Simulation summary

r²SCAN predicts that Fr1 Lu1 Te2 (P6₃/mmc) has a volume of 39 Å³/atom.

DFT-LDA predicts that Bi1 O4 Sc1 (Cmmm) has a volume of 13 Å³/atom.

HSE gives Hf1 Si1 Ti1 (I4/mmm) a volume of 17 Å³/atom.

PET-OMAD-S (machine-learned potential) gives AuCu4In3 (Pmm2) a volume of 18 Å³/atom.

DFT-LDA predicts that Rb2NaP (P63/mmc) (-1.5% biaxial strain in the (0001) plane) has a volume of 30 Å³/atom.

PET-OMat-S (machine-learned potential) gives Ca2 La1 N2 (C2/m) a volume of 22 Å³/atom.

HSE gives Al1 Mg2 Zr2 (I4/mmm) a volume of 21 Å³/atom.

AM05 predicts that Mg2 Si1 (Fm-3m) (biaxially strained by +1% in the (111) plane) has a volume of 21 Å³/atom. In the lab, unstrained Mg2 Si1 (Fm-3m) shows a volume of 21.34 Å³/atom (diffraction).